DFT results

According to PW91, anatase-type ZrO2 (I41/amd) has a computed smallest direct gap of 4.100 eV. As measured, ZrO2 (monoclinic, P21/c) has a smallest direct gap of 5.3 eV (electron energy loss spectroscopy). At the PBE0@PBE level, rhombohedral Al2LuLaO6 (R32, No. 155) (+1% biaxial strain in the (0001) plane) (remark: doubtful) shows a computed smallest direct gap of 7.586 eV. According to GGA-PBE, rhombohedral ordered Sc0.4In0.2Al0.4N (R-3m, No. 166) (-1.2% biaxial strain in the (11-20) plane) has a computed smallest direct gap of 1.711 eV. At the HSE06@PBE level, orthorhombic ordered Hf0.5Zr0.5Sn0.5Si0.5O4 (Pmmm, No. 47) (+4.5% shear strain between [010] and [100]) shows a computed smallest direct gap of 3.639 eV. At the GGA-PBE level, 14H-SiC (+1.5% biaxial strain in the (10-10) plane, other dimensions held) shows a computed smallest direct gap of 2.887 eV. In experiments on unstrained SiC (cubic, F-43m), the smallest direct gap is 6.0 eV (300 K). According to GGA-PBE, trigonal ordered In0.5Al0.5N (P3m1, No. 156) (+1.5% biaxial strain in the (0001) plane) has a computed smallest direct gap of 1.125 eV. Experiment gives In0.5Al0.5N (alloy, wurtzite, P63mc) an optical gap of 2.56 eV (film, sputtered on sapphire, degenerate n-type 10^20-10^21 cm-3, Burstein-Moss shifted). According to HSE06@PBE, an atomically thin sheet of ordered In0.5Ga0.5S0.5Se0.5 (+4.8% uniaxial strain in its plane, at right angles to a shortest lattice vector, other dimensions held) has a computed smallest direct gap of 1.922 eV. According to revPBE+D3(BJ), tetragonal ordered In0.25Ga0.25Al0.5N (P-42m, No. 111) (+2% uniaxial strain along [100]) has a computed smallest direct gap of 1.744 eV. According to GW (G0W0 from PBE), tetragonal BaSe3 (P-421m, No. 113) has a computed smallest direct gap of 1.966 eV. In experiments on it, the smallest direct gap is 1.7 eV (powder, optical absorption edge). At the HSE06@PBE level, triclinic SnK4O4 (P-1, No. 2) (-1.5% biaxial strain in the (001) plane, other dimensions held) shows a computed smallest direct gap of 4.242 eV. According to PBE0@PBE, hexagonal GeSb4Te7 (+2% biaxial strain in the (0001) plane, other dimensions held) (remark: doubtful: the step to a band edge, which was taken from another method's bands, may not hold here) has a computed smallest direct gap of 0.735 eV. According to LDA, an atomically thin sheet of PtZrS4 (-1% uniaxial strain in its plane, at right angles to a shortest lattice vector) has a computed smallest direct gap of 0.933 eV. At the HSE06@PBE level, LiBS2 (P3m1) shows a computed smallest direct gap of 2.405 eV. According to r2SCAN+D4, rhombohedral ordered Cd0.8Hg0.2Te (R3m, No. 160) has a computed smallest direct gap of 0.669 eV. Measurements on Cd0.8Hg0.2Te (alloy, F-43m) find a band gap of 1.05 eV (300 K, optical transmission). At the GW (G0W0 from PBE) level, tetragonal BAlN2 (P-4m2, No. 115) shows a computed smallest direct gap of 4.476 eV. At the HSE level, monoclinic CaBrCl (P2/m, No. 10) (+2.4% biaxial strain in the (001) plane, other dimensions held) shows a computed smallest direct gap of 6.164 eV. According to r²SCAN, tetragonal HgSiN2 (I-42d, No. 122) (at 2.5 GPa) has a computed smallest direct gap of 1.562 eV. According to HSE06@PBE, Sr2SeSO2 (Cc) (+3% biaxial strain in the (001) plane) has a computed smallest direct gap of 2.572 eV. According to GW (G0W0 from PBEsol), RbAuSe (Cmcm) has a computed smallest direct gap of 3.133 eV. At the WC level, rhombohedral ZrSiO4 (R-3m, No. 166) (at 6 GPa) shows a computed smallest direct gap of 3.964 eV. At the HSE06@PBE level, orthorhombic ordered Mg0.5Zn0.5O (Pmmn, No. 59) (+2% biaxial strain in the (010) plane) shows a computed smallest direct gap of 4.580 eV. Experiment gives Mg0.5Zn0.5O (alloy, P63mc) a band gap of 4.5 eV (film). At the HSE06@PBE level, wurtzite GaAs shows a computed smallest direct gap of 1.262 eV. Experiment gives GaAs (zincblende, F-43m) a band gap of 1.43 eV. At the HSE06@PBE level, wurtzite LiI shows a computed smallest direct gap of 5.248 eV. As measured, LiI (P63mc) has an optical gap of 6.12 eV (film, exciton spectrum). According to HSE, tetragonal B2PN (P-4m2, No. 115) (-1.6% biaxial strain in the (001) plane) has a computed smallest direct gap of 1.392 eV.